Calculated properties

When RbKP3 [Fmmm] is calculated with hybrid DFT (HSE06), the calculated direct band gap is 1.31 eV. When ZnBe2(BO3)2 [P-1] is calculated with hybrid DFT (HSE06), the calculated direct band gap is 7.42 eV. We ran r2SCAN+rVV10 on BiScN2 [R-3m] and found that its calculated direct band gap is 0.85 eV. When Sc2VO4(AsO4) [I-4m2] is calculated with hybrid DFT (HSE06), the calculated direct band gap is 4.78 eV. We ran hybrid DFT (HSE06) on α-PbSnF4 [P4/nmm] and found that its calculated direct band gap is 4.38 eV. Experimentally, PbSnF4 (fluorite, Fm-3m) has a band gap of 3.5 eV (quenched to room temperature). We ran hybrid DFT (HSE06) on CuBeF4 [P21/c] and found that its calculated direct band gap is 5.06 eV. When KAuO2 [Pmmm] is calculated with hybrid DFT (HSE06), the calculated direct band gap is 3.41 eV and the calculated electronic band gap Eg with SOC included is 2.94 eV. We ran hybrid DFT (HSE06) on LaBi2O4I [P4/mmm] and found that its calculated direct band gap is 2.54 eV. When Na2CdZnP2 [P21/m] is calculated with hybrid DFT (HSE06), the calculated direct band gap is 1.30 eV, the density is 4.08 g cm⁻³ and the energy relative to competing phases is 13 meV atom⁻¹. We ran hybrid DFT (HSE06) on La3O4Cl [P4/mmm] and found that its calculated direct band gap is 4.22 eV. We ran DFT (r2SCAN) on LiCaN [P42/mmc] and found that its calculated direct band gap is 2.02 eV. We ran hybrid DFT (HSE06) on Mg2ScTaO6 [R3] and found that its calculated direct band gap is 6.31 eV. We ran DFT (r2SCAN) on Al2VO4(PO4) [C2] and found that its calculated direct band gap is 4.10 eV. When ZnIn2Se4 [P3m1] is calculated with HSE06+D3, the calculated direct band gap is 0.83 eV and the density is 5.74 g cm⁻³. In experiments on ZnIn2Se4 (alloy, I-42m), the smallest direct gap is 1.82 eV. In experiments on ZnIn2Se4 (defect chalcopyrite, I-4), the density is 5.44 g/cm³. We ran hybrid DFT (HSE06) on FePS [P21/c] and found that its calculated direct band gap is 2.29 eV. We ran hybrid DFT (HSE06) on CaGa2Br5Cl [P1] and found that its calculated direct band gap is 4.28 eV. We ran hybrid DFT (HSE06) on RbBiS2 [R-3m] and found that its calculated direct band gap is 2.45 eV. We ran hybrid DFT (HSE06) on CaYAlO4 [I4mm] and found that its calculated direct band gap is 5.75 eV. When BaYAgS3 [C2/m] is calculated with hybrid DFT (HSE06), the calculated direct band gap is 1.91 eV. We ran DFT (r2SCAN) on Li2BAsO4 [P21] and found that its calculated direct band gap is 5.08 eV. We ran hybrid DFT (HSE06) on Cd(SCN)2 [Pnnm] and found that its calculated direct band gap is 4.52 eV. We ran hybrid DFT (HSE06) on CdCl2 [R-3m] and found that its calculated direct band gap is 5.13 eV. In the lab, it shows a band gap of 6.4 eV (single crystal, near-normal-incidence reflectance). When HB4O5F3 [P21] is calculated with hybrid DFT (HSE06), the calculated direct band gap is 10.11 eV. We ran hybrid DFT (HSE06) on MgZnGeTe3 [P3m1] and found that its calculated direct band gap is 2.10 eV.